First-principles data

At the PET-MAD-S 1.6 (machine-learned potential) level, CSe2 in P6_3/mmc, No. 194 (at 4 GPa) (remark: doubtful: it includes the strain energy of another functional's geometry) shows an enthalpy relative to the P42/mnm structure of 885.8 meV/atom.
At the PBEsol level, MnFePtNi in Pmmm shows a lattice constant a of 3.639 Å, a lattice constant b of 3.662 Å, a lattice constant c of 3.679 Å, a density of 12.35 g/cm³, a mean distance to the nearest neighbour of 2.581 Å and a shortest distance from Pt to its first shell of neighbours of 2.581 Å.
According to M05-2X, RbKMg2BiSb in Aem2 has a calculated smallest direct gap of 3.135 eV.
At the HSE06 level, ZnSnSb2 in I-42d, No. 122 shows a volume of 31.7 Å³ per atom.
According to HSE06@PBE, CaMgMo2N6 in P1 has a calculated band gap of 1.12 eV.
According to PBEsol, Sr2CuPAs in Cmc2_1, No. 36 has an elastic Debye temperature of 246.7 K.
At the MACE-MPA-0 (machine-learned potential) level, Cd2Zn3SSe4 in R3m shows a formation energy of -0.68 eV per atom.
According to MACE-MPA-0 (machine-learned potential), Li2HgSiSe4 in I-42m, No. 121 has a shear modulus (Hill average) of 14.94 GPa, a Young's modulus (Hill average) of 38.65 GPa, an elastic constant C11 of 46.44 GPa, an elastic constant C12 of 29.14 GPa, an elastic constant C13 of 21.88 GPa and an elastic constant C33 of 43.19 GPa.
At the r2SCAN level, Ba3HfTi2O9 in Amm2, No. 38 (-2.25% biaxial strain in the (010) plane) shows a volume of 13.1 Å³ per atom.
According to mTASK, Al3B2P3As2 in R3m has a calculated band gap of 1.37 eV.
At the PBE0 level, Al2Se3 in Pna2_1, No. 33 (at 1.5 GPa) shows a calculated smallest direct gap of 2.620 eV. Measurements on Al2Se3 (wurtzite, P63mc) at ambient pressure find a band gap of 3.1 eV (298 K).
At the PET-MAD-S 1.6 (machine-learned potential) level, scheelite-type LuVO4 in I41/a (+2% uniaxial strain along [110]) shows an energy relative to the unstrained cell of 2.370 meV/atom and a uniaxial stress, positive in tension of 3.326 GPa.
At the HSE06+BSE level, CH3Cl in Cmc21 (at 4.5 GPa) shows a binding energy of the lowest direct exciton of 2.192 eV, an energy of the lowest bright exciton of 6.744 eV and a refractive index at 589 nm with excitons of 1.825.
At the PET-OMat-S+D3(BJ) (machine-learned potential) level, TeAsBr in P21/m shows a shear modulus (Hill average) of 9.93 GPa, a Young's modulus (Hill average) of 25.77 GPa, an energy relative to the C2/m structure of -2.78 meV/atom and a Poisson's ratio (Hill average) of 0.297.
According to HSE06+BSE, YZrNO2 in I2_12_12_1, No. 24 has a refractive index at 589 nm with excitons of 2.451.
According to GAM, wurtzite-stannite Cu2MnGeSe4 has a calculated band gap of 0.32 eV. When it is measured, the band gap is 1.48 eV.